Compound	Space group	System	experiment	Functional	V/N [A^3/atom]
monoclinic Al8Au2PdZnY4	Cm	-	-	PET-OMat-S (machine-learned potential)	19
tetragonal NaRb2SbO4	I-4	-	-	DFT (PBEsol)	20
trigonal HfSrN2O8	P-3	-	-	MACE-MPA-0 (machine-learned potential)	12
Si	C2/m	+3.6% biaxial strain in the (010) plane	unstrained Si (Fd-3m): volume 20.02 Å³/atom (300 K, diffraction)	hybrid DFT (HSE06)	22
cubic BF2	Fm-3m	-	BF2 (P21/c): volume 14.07 Å³/atom (diffraction)	r2SCAN+rVV10	9
trigonal ordered Mg0.5Zn0.5S0.875Se0.125	P3m1	-	-	DFT (r2SCAN)	21
monoclinic In2CaSiO6	Cc	-	-	DFT (PBEsol)	13
TiTaMo2O6	R3	-	-	DFT (PBEsol)	11